## NiAs-type VS, at 10 GPa
vdW-DF3-opt1 results
computed band gap: 0.0 eV

## MgCd$_{2}$Hg$_{2}$Te$_{5}$ (I$\bar{4}$m2, no. 119), -2% uniaxial strain along [001]
r2SCANh results
computed band gap: 1.0 eV

## BaYAgSe$_{3}$ (Cmcm, no. 63), -2% biaxial strain in the (001) plane
DFT-HSE06 results
computed band gap: 2.1 eV

## Si$_{2}$C$_{3}$ (R3m, no. 160), at 6 GPa
r2SCAN+rVV10 results
computed band gap: 0.0 eV

## Na2ZnSnSe4 (I-42m), I-42m order with 100% unlike pairs
HSEsol results
computed band gap: 2.3 eV

## In2NP (Cm)
HSE03 results
computed band gap: 0.0 eV

## ZnP$_{2}$ (Pna2$_{1}$, no. 33), at 10 GPa
M05-2X results
computed band gap: 4.1 eV
measured: ZnP2 (P43212) at ambient pressure: band gap = 2.1 eV (single crystal, indirect gap)

## C4H6N2Te2Pb (Pmmn), at 1 GPa
DD-r2SCANH+SOC results
computed band gap: 3.2 eV

## h-WO$_{3}$ (P6/mmm, no. 191)
evGW0@PBEsol results
computed band gap: 1.5 eV
measured: WO3 (hexagonal, P6/mmm): optical gap = 3.17 eV (nanostructure, hydrothermal nanosheet film grown with 20% ethanol, UV-Vis Tauc plot)

## NbTa2W8 (C2/m)
r2SCAN+SOC results
computed band gap: 0.0 eV

## YB$_{6}$ (Pm$\bar{3}$m, no. 221), +1% uniaxial strain along [111]
PBEsol+SOC results
computed band gap: 0.0 eV

## 6R-TaS$_{2}$, -4.5% biaxial strain in the (0001) plane
r2SCAN-L results
computed band gap: 0.0 eV